1. In2Ga3As5 (space group I-4m2, No. 119): r2SCAN meta-GGA (remark: without LO-TO splitting) ω_max(Γ) 266 cm^-1 [lab value: In0.4Ga0.6As (alloy, F-43m): highest zone-centre phonon = 260 cm⁻¹ (far-infrared reflectivity)]